Simulation summary

We ran r²SCAN on ScAl₂B₆ (P6/mmm) and found that its shear elastic modulus is 109 GPa and its E-modulus is 277 GPa. When ZnPtF₆ (R3̄) is calculated with r²SCAN, the mean atomic volume is 12.3 Å3/atom. In experiments on ZnPtF6 (R-3), the volume is 12.37 Å³/atom (diffraction). When La3InTe6 (Cmc21) is calculated with r2SCAN+rVV10, the lowest Γ-point optical vibrational wavenumber is 40 cm^-1, the maximum phonon frequency ω_max at Γ (with NAC) is 188 cm^-1 and the largest principal static dielectric constant is 15.0. When Nb5W3 (P4/mmm) is calculated with r²SCAN, the shear elastic modulus is 54 GPa and the E-modulus is 150 GPa. We ran an optimally tuned hybrid on magnesite (MgCO3) (R-3c) and found that its calculated electronic band gap is 9.34 eV. We ran r²SCAN on the (111) surface of TaAl (Cmmm) and found that its workfunction is 4.65 eV. We ran BSE on r2SCAN on Ta3O7F (Cmmm) and found that its linear dichroism at the O 1s absorption edge is 2.52 Mb and its E_CBM − E_peak for the first O K-edge XANES peak (BSE) is -0.2 eV. We ran Boltzmann equation in the hybrid HSE06 on Sr₂Sc₂O₅ (Pbam) (temperature: 300) and found that its mean phonon thermal conductivity at room temperature from Boltzmann transport with the HSE06 hybrid functional is 2.55 W m⁻¹ K⁻¹, its LTC in the most thermally resistive direction at room temperature from the phonon Boltzmann equation at the HSE06 level is 2.35 W m⁻¹ K⁻¹, its HSE06 Boltzmann-transport lattice thermal conductivity anisotropy (highest/lowest direction) at room temperature is 1.13, its mode-averaged relative phonon linewidth ⟨Γ/ω⟩ (HSE06 + BTE, 300 K) is 6.07 % and its HSE06 BTE fraction of phonon thermal conductivity arising from intermode tunneling at room temperature is 26.36 %.